Q: What does r²SCAN+D4 give for Al2SeSCl2 in Pm (+1.2% uniaxial strain along [010])?
A: The threshold energy for strong absorption (10 per micrometer) is 4.936 eV, the reflectance at 589 nm is 12.07 %, the n at 589 nm is 2.065, the k at 589 nm is 0.000, the n at 193 nm is 2.645 and the k at 193 nm is 1.629.

Task: estimate the SevenNet-0 (machine-learned potential) result for PbZn2O3 in Immm.
Answer: wavenumber of the lowest-lying optical phonon at the Brillouin zone centre (negative if imaginary) -138.1 cm^-1

Q: What does DFT-r2SCAN give for BeAg2SnTe4 in Fmm2?
A: The average volume per atom is 30 Å^3/atom.

Task: estimate the DFT-PBEsol result for In2GaPBi2 in I-4m2 (on the lattice of In2GaPSb2).
Answer: arithmetic mean of the Voigt and Reuss shear moduli 18.89 GPa, E_VRH 51.34 GPa, elastic stiffness c11 88.31 GPa, elastic stiffness c12 42.99 GPa, elastic stiffness c13 51.69 GPa and elastic stiffness c33 77.77 GPa

Task: estimate the DFT (LDA) result for Hf2RuPdP2 in P-4m2.
Answer: enthalpy of formation -0.8 eV atom⁻¹

Q: What does vdW-DF-cx give for Na3NO3Se in R3c (on the lattice of Ag3NO3Se)?
A: The effective mass of electrons is 0.45 m₀.

Q: What does HSE12s give for VPd6Au2 in C2/m?
A: The theoretical band gap is 0.0 eV.

Task: estimate the OFR2 result for Ta5W3 in R32 (+1% uniaxial strain along [0001]).
Answer: theoretical band gap 0.0 eV

Q: What does MS-PBEl give for VCoNi2Si8 in R-3m (at 6 GPa)?
A: The mean density of states in a window of roughly ±0.4 eV centred on EF is 0.309 states/eV per atom.

Q: What does DFT-HSE06 give for Fe6AlSnC2 in Fm-3m?
A: The magnetization M is 1.3 μ_B/atom.

Q: What does MACE-MPA-0 (machine-learned potential) give for WFeIr2 in P4/mmm?
A: The wavenumber of the lowest-lying optical phonon at the Brillouin zone centre (negative if imaginary) is 100.5 cm^-1.

Task: estimate the TPSS result for PbSnTe2 in P-1.
Answer: theoretical band gap 0.3 eV

Measurements on TiO2 (I41/amd) find a volume of 11.17 Å³/atom (diffraction).
Q: What does DFT-PBEsol give for anatase titanium dioxide in I4_1/amd?
A: The average volume per atom is 11 Å^3/atom.

Task: estimate the MACE-MPA-0 (machine-learned potential) result for Ag2SiSe2S in Cmc2_1.
Answer: enthalpy of formation -0.3 eV atom⁻¹

Task: estimate the DFT-PBEsol result for Ti2Nb4Ni9 in C2/m (remark: without LO-TO splitting).
Answer: maximum zone-center phonon frequency (no LO-TO splitting) 279 cm^-1

Task: estimate the PET-OMAD-S (machine-learned potential) result for In5BP6 in C2/m.
Answer: average volume per atom 19 Å^3/atom